Calculated properties

Task: estimate the DFT-r2SCAN result for Sr2HfZrO6 [I4/m].
Answer: calculated Eg (direct) 4.501 eV

Task: estimate the HSEsol result for In5AlN6 [R3].
Answer: calculated Eg 1.13 eV

Task: estimate the PET-MAD-S 1.6+D3(BJ) (machine-learned potential) result for trigonal W₂MoS₆ [#156] ((0001) plane strained biaxially by +3%).
Answer: lowest ω_opt(Γ) (< 0 if imaginary) 22.53 cm⁻¹

Q: What does rev-vdW-DF2 give for tetragonal GeScInTe₄ [#119]?
A: The mean density of states in a window of roughly ±0.2 eV centred on EF is 0.375 states/eV per atom.

Task: estimate the B3LYP result for monoclinic ordered Ge₀.₃₇₅Si₀.₆₂₅ [#6].
Answer: calculated Eg 1.77 eV

Task: estimate the MACE-MPA-0 (machine-learned potential) result for IrCo2Ni [P4/mmm] (at 4 GPa).
Answer: lowest ω_opt(Γ) (< 0 if imaginary) 115.2 cm⁻¹

Q: What does rev-vdW-DF2 give for trigonal GeBi₄Te₇ [#164]?
A: The D_calc is 7.493 g cm⁻³, the average distance from each atom to its closest neighbor is 3.081 angstrom, the length of lattice vector a is 4.389 angstrom, the c is 23.94 angstrom and the Bi-site bond length averaged over the 6 nearest neighbours is 3.174 angstrom.
In experiments on it, the density is 7.638 g/cm³ (trigonal, calculated from X-ray cell) and a = 4.348, c = 23.92 Å.

Task: estimate the AM05 result for tetragonal Pb₂TiMnO₆ [#123].
Answer: net spin moment 0.30 μB per atom

Task: estimate the HSE06@PBE result for HfZrO4 [P21/c].
Answer: calculated Eg 5.65 eV

Q: What does DFT-PBE give for Ru2Pt [C2/m] (+4.5% shear strain between [001] and [010])?
A: The mean density of states in a window of roughly ±0.2 eV centred on EF is 0.946 states/eV per atom.

Task: estimate the optB86b-vdW result for monoclinic RuCo₃Ge₂Si₂ [#8] ((001) plane strained biaxially by -3%).
Answer: mean density of states in a window of roughly ±0.2 eV centred on EF 0.570 states/eV per atom

Q: What does DFT-r2SCAN give for bixbyite In2O3 [Ia-3]?
A: The length of lattice vector a is 10.18 angstrom, the D_calc is 6.995 g cm⁻³ and the average distance from each atom to its closest neighbor is 2.144 angstrom.
When it is measured, a = 10.14 Å (cubic) and the density is 7040 kg/m³, or 7.04 g/cm³ (cubic).